Simulation summary

Rh2ZnIn (space group P4/mmm), (110) in-plane biaxial strain of -2% by GGA-PBEsol → average DOS within approximately ±0.2 eV of the Fermi level 0.312 states/eV per atom, mean magnitude of the group velocity on the Fermi surface 6.218 10⁵ m/s, E_strain 13.62 meV per atom, ⟨σ∥⟩ (tension positive) -7.806 GPa
AlB3P2As2 (space group P3m1) by r²SCAN+D3(BJ)-ATM+SOC → heat of formation -0.15 eV atom⁻¹
YCu2Ga3 (space group P6/mmm) by GGA-PBEsol → calculated bandgap energy 0.00 eV
Y2CuAu (space group Fm-3m), lattice fixed to that of Y2CuGa by r²SCAN → mean NN distance 3.057 angstrom, ⟨dNN⟩ (Au site, 8-fold coordination) 3.057 angstrom
TiNiSi (space group P-62m) by r²SCAN+rVV10 → atomic volume 12.9 Å³ per atom [observed: TiNiSi (Pnma): volume 13.19 Å³/atom (diffraction)]
SrAl4O7 (space group C2/c), uniaxial strain ε = -1% along [010] by r²SCAN → unit-cell edge length a 13.10 angstrom, b-axis lattice constant 8.939 angstrom, c lattice constant 5.558 angstrom, crystal density 3.267 g/cm³, mean NN distance 1.806 angstrom, minimum distance from Al to its nearest neighbors 1.719 angstrom [observed: SrAl4O7 (C2/c): a = 13.039, b = 9.011, c = 5.536 Å (crystal structure refinement, on the paper's own axes); SrAl4O7 (β, orthorhombic, Cmme): density 4.84 g/cm³ (single crystal, X-ray density, phase prepared at high pressure)]
Sr2CaAl (space group P4/mmm) by GGA-PBEsol → electrical resistivity at 300 K 32.5 μΩ-cm
MgCN2 (space group Pnma), pressurized to 1.5 GPa by r²SCAN → first-shell N bond distance (max.) 1.229 angstrom, volume strain εV -1.584 %